DFT results

Formula & Space group & measured & Functional & Formation energy [eV per atom] \\
\hline
phosphorus oxynitride & Cc, monoclinic & PON (alloy, I-42d): formation enthalpy -371.7 kJ/mol (298 K, high-temperature solution calorimetry in sodium molybdate melt) & r2SCAN & -1.25 \\